Calculated properties

| formula | symmetry | system | lab value | functional | remark | result |
|---|---|---|---|---|---|---|
| GePdTi | P-62m, #189 | - | volume 15.52 Å³/atom (293 K, diffraction) | SevenNet-0 (machine-learned potential) | - | V/N 16 Å3/atom |
| Al4NiRu | I4/mmm, #139 | -1.5% biaxial strain in the (001) plane | - | PBE | - | average DOS within approximately ±0.2 eV of the Fermi level 0.443 states/eV per atom |
| GeSi2 | C2/m, #12 | - | - | HSE06@PBE | - | calculated bandgap 0.9 eV |
| N8Si5Zr | I-4, #82 | - | - | GLLB-SC | - | electron effective mass 0.40 m_0 |
| MgO2Zn | P3m1, #156 | at 3 GPa | - | vdW-DF-cx | - | V/N 12 Å3/atom |
| AlIn3N2Sb2 | Cmm2, #35 | - | - | r2SCAN | - | lattice parameter a 6.770 angstrom; cell parameter along the b axis 8.573 angstrom; length of lattice vector c 6.116 angstrom; density ρ 6.016 g cm⁻³; average nearest-neighbour interatomic distance 2.231 angstrom; minimum first-shell coordination distance d_min of N 1.855 angstrom |
| BGa3N8Sc4 | Pm, #6 | at 3 GPa | - | PET-OMat-S (machine-learned potential) | - | V/N 12 Å3/atom |
| Mo3N2W | Imm2, #44 | -1.6% biaxial strain in the (100) plane | - | PBE | - | maximum distance from N to its first-shell neighbors 2.142 angstrom; strain perpendicular to the (100) plane 0.909 % |
| BiIMn2 | P3m1, #156 | - | - | HSE06 | - | magnetic moment per atom 0.0 μB per atom |
| Ti7V | P-6m2, #187 | +1% biaxial strain in the (0001) plane | - | PBEsol | - | lattice parameter a 2.903 angstrom; length of lattice vector c 18.00 angstrom; density ρ 4.879 g cm⁻³; average nearest-neighbour interatomic distance 2.783 angstrom; minimum first-shell coordination distance d_min of V 2.696 angstrom; maximum distance from V to its first-shell neighbors 2.903 angstrom |
| Ca2O6TaTi | P4/mmm, #123 | - | - | PBE | - | heat of formation -3.1 eV/atom |
| PbSO3 | P21/m | +0.75% biaxial strain in the (010) plane | unstrained PbSO3 (P21/m): volume 14.77 Å³/atom (diffraction) | PBEsol | - | V/N 15 Å3/atom |
| W2CoB2 | Immm | at 4 GPa | - | PBEsol | - | maximum distance from W to its first-shell neighbors 2.835 angstrom; volume strain εV -1.077 % |
| C5Hf2Mo2Nb2 | Cm, #8 | +1.6% biaxial strain in the (001) plane, other dimensions held | - | r2SCAN | - | average DOS within approximately ±0.4 eV of the Fermi level 0.340 states/eV per atom; E_strain 10.40 meV atom⁻¹; mean biaxial stress (tension positive) 8.235 GPa |
| Pb3Tl | Fm-3m, #225 | - | - | PBEsol | - | average DOS within approximately ±0.2 eV of the Fermi level 0.608 states/eV per atom |
| Al2As3In4Sb3 | P3m1, #156 | +1.6% uniaxial strain along [11-20], other dimensions held | - | revPBE+D3(BJ) | - | calculated bandgap 0.0 eV |
| Hf4SSe7 | P3m1, #156 | +2% biaxial strain in the (0001) plane | - | LDA | - | calculated bandgap 0.2 eV |
| Ba2F14Mn3Sr2 | P-62m, #189 | - | - | PBE+U | - | magnetic moment per atom 0.2 μB per atom |
| Sc2Se2Te | - | atomically thin sheet | - | PBE | doubtful | electron affinity χ 5.0 eV |
| Pb3SeTe4Zn2 | C2/m, #12 | - | - | PBE | - | electron effective mass 0.28 m_0 |
| hcp iridium | - | - | - | MS2 | - | average DOS within approximately ±0.2 eV of the Fermi level 1.135 states/eV per atom; average Fermi velocity 5.565 10⁵ m/s |
| beta-hafnium nitride bromide | - | - | - | PBE+D3(BJ) | without LO-TO splitting | maximum zone-center phonon frequency (no LO-TO splitting) 603 cm⁻¹ |
| NbW2MoSi8 | Cmmm | +3% biaxial strain in the (100) plane, other dimensions held | - | PBE | doubtful: the average over energy may be far from the value at the Fermi level itself, and can even change the other way | average DOS within approximately ±0.4 eV of the Fermi level 0.251 states/eV per atom |
| C49 zirconium disilicide | - | +1.2% biaxial strain in the (001) plane | unstrained ZrSi2 (Cmcm): band gap 0 eV (metallic, no gap) | PBE | - | calculated bandgap 0.0 eV |